{"formula": "t-selenium", "case": "-0.8% biaxial strain in the (0001) plane", "lab value": "unstrained Se (hexagonal selenium, P3121): band gap 1.8 eV (quoted experimental value)", "xc": "optB88-vdW", "computed band gap [eV]": 0.49}
{"formula": "ordered Hf0.5Zr0.5O2", "sg": "Pmmn, orthorhombic", "case": "+1% uniaxial strain along [010]", "xc": "GW (G0W0@PBE)", "computed band gap [eV]": 5.74}
{"formula": "InTiScC", "sg": "P-6m2, hexagonal", "case": "+3.6% shear strain between [0001] and [11-20]", "xc": "PBE", "computed band gap [eV]": 0.00}
{"formula": "Al3Ga2BN6", "sg": "P3m1, trigonal", "xc": "PBE", "computed band gap [eV]": 2.77}